First-principles data

crystal, symmetry, system, functional, calculated minimum direct band gap [eV], measured
Al2B4N3P3, C222, -, HSE, 1.423, -
KGeSb, P3m1, -, r²SCAN, 0.366, -
TaNO, C2/m, "-2.4% biaxial strain in (001), no Poisson relaxation", HSE, 3.738, "unstrained TaNO (C2/m): smallest direct gap 2.59 eV (powder, optical)"
HgBiOTe, C2, -, TASK, 1.727, -